First-principles data

Compound  Space group  System  lab value  Functional  Result
HfTiSb  P-62m  -  -  PET-OMAD-S (machine-learned potential)  C44 65.71 GPa; Poisson's ratio (Voigt–Reuss–Hill average) 0.336; vL (polycrystal) 4.326 km/s; transverse elastic wave velocity in the polycrystal 2.149 km/s; elastic-constant Debye temperature TD 266.2 K
Ti₄CoPt  P4/mmm  -  -  MACE-MPA-0 (machine-learned potential)  C44 61.83 GPa; Poisson's ratio (Voigt–Reuss–Hill average) 0.369; vL (polycrystal) 5.429 km/s; transverse elastic wave velocity in the polycrystal 2.472 km/s; elastic-constant Debye temperature TD 335.2 K
Ti₉Hg₃CN₂  P-3m1  -  -  MACE-MPA-0 (machine-learned potential)  C44 64.78 GPa; Poisson's ratio (Voigt–Reuss–Hill average) 0.267; vL (polycrystal) 5.091 km/s; transverse elastic wave velocity in the polycrystal 2.869 km/s; elastic-constant Debye temperature TD 389.0 K
PtCuSn₆  R-3  -  -  PET-OMAD-S (machine-learned potential)  C44 20.79 GPa; Poisson's ratio (Voigt–Reuss–Hill average) 0.387; vL (polycrystal) 3.214 km/s; transverse elastic wave velocity in the polycrystal 1.381 km/s; elastic-constant Debye temperature TD 162.4 K
Zn₂Hg₂SSe₃  P3m1  at the lattice parameters of Cd₂Hg₂SSe₃  -  PET-MAD-S 1.6 (machine-learned potential)  C44 18.71 GPa; Poisson's ratio (Voigt–Reuss–Hill average) 0.234; vL (polycrystal) 3.150 km/s; transverse elastic wave velocity in the polycrystal 1.857 km/s; elastic-constant Debye temperature TD 200.8 K
Zn₂SeO  P-4m2  -  -  MACE-MPA-0 (machine-learned potential)  C44 34.93 GPa; Poisson's ratio (Voigt–Reuss–Hill average) 0.344; vL (polycrystal) 4.635 km/s; transverse elastic wave velocity in the polycrystal 2.262 km/s; elastic-constant Debye temperature TD 293.6 K
carbon ditelluride  Pa-3  -  -  r2SCAN+rVV10  C44 3.72 GPa; Poisson's ratio (Voigt–Reuss–Hill average) 0.326
La₂CI₂  P-3m1  -  -  SevenNet-l3i5+D3(BJ) (machine-learned potential)  C44 6.66 GPa; Poisson's ratio (Voigt–Reuss–Hill average) 0.301
BaSrCaFeO₆  F-43m  -  -  PBEsol  C44 33.33 GPa; largest on-site spin moment 2.205 Bohr magnetons; Poisson's ratio (Voigt–Reuss–Hill average) 0.319; vL (polycrystal) 6.035 km/s; transverse elastic wave velocity in the polycrystal 3.109 km/s; elastic-constant Debye temperature TD 438.4 K
GeSi11  P31m  -  -  PET-OMAD-S (machine-learned potential)  C44 40.23 GPa; Poisson's ratio (Voigt–Reuss–Hill average) 0.256; hardness (Vickers, empirical estimate) 7.351 GPa; vL (polycrystal) 7.537 km/s; transverse elastic wave velocity in the polycrystal 4.317 km/s; elastic-constant Debye temperature TD 524.2 K
Lu₂RuIr  Fm-3m  at the lattice parameters of Sc₂RuIr  -  PBEsol  C44 105.3 GPa; Poisson's ratio (Voigt–Reuss–Hill average) 0.322; vL (polycrystal) 4.785 km/s; transverse elastic wave velocity in the polycrystal 2.451 km/s; elastic-constant Debye temperature TD 324.2 K
Au₂LiSb  P4/mmm  -  -  PET-MAD-S 1.6 (machine-learned potential)  C44 25.77 GPa; Poisson's ratio (Voigt–Reuss–Hill average) 0.405
Ta₂Cr  I4/mmm  -  -  MACE-MPA-0 (machine-learned potential)  C44 78.00 GPa; Poisson's ratio (Voigt–Reuss–Hill average) 0.342; vL (polycrystal) 5.019 km/s; transverse elastic wave velocity in the polycrystal 2.462 km/s; elastic-constant Debye temperature TD 326.5 K
ScLuZr6  P-6m2  -  -  PET-OMat-S (machine-learned potential)  C44 37.58 GPa; Poisson's ratio (Voigt–Reuss–Hill average) 0.259; vL (polycrystal) 4.561 km/s; transverse elastic wave velocity in the polycrystal 2.602 km/s; elastic-constant Debye temperature TD 298.6 K
Zn₂SnSiO₆  R3  -  -  SevenNet-l3i5 (machine-learned potential)  C44 88.59 GPa; Poisson's ratio (Voigt–Reuss–Hill average) 0.295; vL (polycrystal) 7.271 km/s; transverse elastic wave velocity in the polycrystal 3.919 km/s; elastic-constant Debye temperature TD 600.4 K
IrAuCd2In2  P4/mmm  -  -  MACE-MPA-0 (machine-learned potential)  C44 14.23 GPa; Poisson's ratio (Voigt–Reuss–Hill average) 0.395; vL (polycrystal) 2.875 km/s; transverse elastic wave velocity in the polycrystal 1.196 km/s; elastic-constant Debye temperature TD 141.2 K
gold  I4/mmm  -  -  PBEsol  C44 43.85 GPa
Ti₂VW₃  P4/mmm  -  -  MACE-MPA-0 (machine-learned potential)  C44 37.68 GPa; Poisson's ratio (Voigt–Reuss–Hill average) 0.387; vL (polycrystal) 4.378 km/s; transverse elastic wave velocity in the polycrystal 1.880 km/s; elastic-constant Debye temperature TD 253.5 K
VAg₈  I4/mmm  -  -  PET-OMat-S (machine-learned potential)  C44 38.53 GPa; Poisson's ratio (Voigt–Reuss–Hill average) 0.377; vL (polycrystal) 3.476 km/s; transverse elastic wave velocity in the polycrystal 1.544 km/s; elastic-constant Debye temperature TD 199.1 K
Lu6Cu2ZnAg3  I4mm  -  -  SevenNet-l3i5 (machine-learned potential)  C44 24.57 GPa; Poisson's ratio (Voigt–Reuss–Hill average) 0.356; vL (polycrystal) 3.237 km/s; transverse elastic wave velocity in the polycrystal 1.530 km/s; elastic-constant Debye temperature TD 184.6 K
lanthanum phosphate  I4₁/a  -  LaPO4 (monazite, P21/c): Poisson's ratio 0.28  MACE-MPA-0 (machine-learned potential)  C44 41.30 GPa; Poisson's ratio (Voigt–Reuss–Hill average) 0.367; vL (polycrystal) 6.170 km/s; transverse elastic wave velocity in the polycrystal 2.826 km/s; elastic-constant Debye temperature TD 407.7 K
Ti₂Ag₅  R-3m  -  -  EAM (force field)  C44 25.31 GPa; Poisson's ratio (Voigt–Reuss–Hill average) 0.363; vL (polycrystal) 4.005 km/s; transverse elastic wave velocity in the polycrystal 1.859 km/s; elastic-constant Debye temperature TD 240.5 K
Nb₂Ti₃Mo₄  P-3m1  -  -  MACE-MPA-0 (machine-learned potential)  C44 70.64 GPa; Poisson's ratio (Voigt–Reuss–Hill average) 0.363; vL (polycrystal) 5.646 km/s; transverse elastic wave velocity in the polycrystal 2.621 km/s; elastic-constant Debye temperature TD 345.2 K
Cd₂Hg₂Se₃Te  P3m1  -  -  Stillinger-Weber (force field)  C44 19.52 GPa; Poisson's ratio (Voigt–Reuss–Hill average) 0.310; vL (polycrystal) 3.319 km/s; transverse elastic wave velocity in the polycrystal 1.741 km/s; elastic-constant Debye temperature TD 187.9 K
V₄Mo₃Rh  P4/mmm  -  -  PET-OMat-S (machine-learned potential)  C44 45.67 GPa; Poisson's ratio (Voigt–Reuss–Hill average) 0.368; vL (polycrystal) 5.866 km/s; transverse elastic wave velocity in the polycrystal 2.677 km/s; elastic-constant Debye temperature TD 369.6 K
AlB2-type TiB2  P6/mmm  -  C44 262.6 GPa (single crystal, 300 K), Poisson's ratio 0.11 (AlB2 type), longitudinal speed of sound 10930 m/s (ceramic, about 1% porous, ultrasonic), transverse speed of sound 7.53 km/s (polycrystal, 293 K, evaluation of measured elastic moduli), Debye temperature 842 K  PET-OMat-S (machine-learned potential)  C44 246.5 GPa; Poisson's ratio (Voigt–Reuss–Hill average) 0.126; vL (polycrystal) 11.34 km/s; transverse elastic wave velocity in the polycrystal 7.420 km/s; elastic-constant Debye temperature TD 1183 K
LaScRh₂Te₂  P-4m2  -  -  PET-OMat-S (machine-learned potential)  C44 30.91 GPa; Poisson's ratio (Voigt–Reuss–Hill average) 0.310; vL (polycrystal) 4.370 km/s; transverse elastic wave velocity in the polycrystal 2.295 km/s; elastic-constant Debye temperature TD 267.2 K
TiV₂N  P4/nmm  -  -  PET-OMat-S (machine-learned potential)  C44 52.96 GPa; Poisson's ratio (Voigt–Reuss–Hill average) 0.330; vL (polycrystal) 7.224 km/s; transverse elastic wave velocity in the polycrystal 3.642 km/s; elastic-constant Debye temperature TD 533.9 K
LaCu2O4  I41/a  -  -  MACE-MPA-0 (machine-learned potential)  C44 46.78 GPa; Poisson's ratio (Voigt–Reuss–Hill average) 0.350; vL (polycrystal) 5.547 km/s; transverse elastic wave velocity in the polycrystal 2.664 km/s; elastic-constant Debye temperature TD 386.4 K
GaBP2  R3m  on the lattice of GaBAs2  -  PET-OMat-S (machine-learned potential)  C44 54.11 GPa; Poisson's ratio (Voigt–Reuss–Hill average) 0.091; vL (polycrystal) 6.208 km/s; transverse elastic wave velocity in the polycrystal 4.163 km/s; elastic-constant Debye temperature TD 510.7 K
Ba₂SrCl₆  P-62m  -  -  SevenNet-l3i5 (machine-learned potential)  C44 15.28 GPa; Poisson's ratio (Voigt–Reuss–Hill average) 0.322; vL (polycrystal) 3.765 km/s; transverse elastic wave velocity in the polycrystal 1.928 km/s; elastic-constant Debye temperature TD 209.8 K
CsKSn₂As₂  P3m1  -  -  PET-OMat-S+D3(BJ) (machine-learned potential)  C44 17.65 GPa; Poisson's ratio (Voigt–Reuss–Hill average) 0.262; vL (polycrystal) 3.192 km/s; transverse elastic wave velocity in the polycrystal 1.814 km/s; elastic-constant Debye temperature TD 186.8 K